Calculated properties

1. rhombohedral zinc metasilicate (R3c): QSGW calculated band gap 7.4 eV
2. rhombohedral Lu₂RhNi₃ (R3̄m): r2SCAN (remark: without LO-TO splitting) highest zone-center phonon 286 cm⁻¹
3. rhombohedral SnGe₂Sb₂Te₆ (R3m), pressurized to 6 GPa: r2SCAN+rVV10 volume 27 Å³ per atom
4. hexagonal cesium dichlorobromide (P6₃/mmc): PBEsol (remark: without LO-TO splitting) highest zone-center phonon 303 cm⁻¹
5. Rb2ScInBr6 (R-3): r2SCAN volume 37 Å³ per atom
6. rhombohedral Al₄P₂AsSb (R3m), pressurized to 8 GPa: PBEsol lowest optical phonon at the zone centre (negative if imaginary) 34.62 cm⁻¹, mean lattice thermal conductivity at 300 K 7.918 W/(m K), lattice thermal conductivity across the c axis at 300 K 10.52 W/(m K), mean lattice thermal conductivity at 300 K with a single isotope of each element 7.928 W/(m K)
7. cubic Rh₃Ir (Pm3̄m), -1.5% [001] uniaxial strain: optB88-vdW density of states within about 0.2 eV of the Fermi level 1.336 states/eV per atom, mean Fermi velocity 4.899 10⁵ m/s, energy relative to the unstrained cell 3.313 meV/atom, uniaxial stress, positive in tension -4.997 GPa
8. tetragonal TiNbRuAl₅ (P4/mmm): PET-OMat-S (machine-learned potential) formation energy -0.3 eV per atom
9. InAl3P2Sb2 (Cm): BEEF-vdW (remark: doubtful) electron effective mass 0.13 electron masses
10. cubic barium nickelate (Pm3̄m): PET-OMat-S (machine-learned potential) volume 13 Å³ per atom; vs measured: BaNiO3 (P63mc): volume = 13.20 Å³/atom (diffraction)
11. orthorhombic indium oxide (Pbcn), +1.5% (010) biaxial strain: PBE0-1/3 calculated band gap 4.0 eV; vs measured: unstrained In2O3 (cubic, Ia-3): band gap = 2.8 eV
12. β-Co2As2O7 (C2/m), at 5 GPa: HISS volume 11 Å³ per atom; vs measured: Co2As2O7 (P-1) at ambient pressure: volume = 11.81 Å³/atom (295 K, diffraction)
13. TiV2MoO6 (R3), +2.4% biaxial strain in the (11-20) plane, other dimensions held: r2SCAN (remark: doubtful) mean distance to the nearest neighbour 2.008 Å, shortest distance from Ti to its first shell of neighbours 1.941 Å, longest distance from Ti to its first shell of neighbours 2.106 Å
14. tetragonal BaPtZn₂Ga (I4mm): BLYP volume 24 Å³ per atom
15. tetragonal Ti₂AlSn (I4̄m2): PBEsol volume 17 Å³ per atom
16. VNbCSn (P-3m1): OFR2 density of states within about 0.2 eV of the Fermi level 0.556 states/eV per atom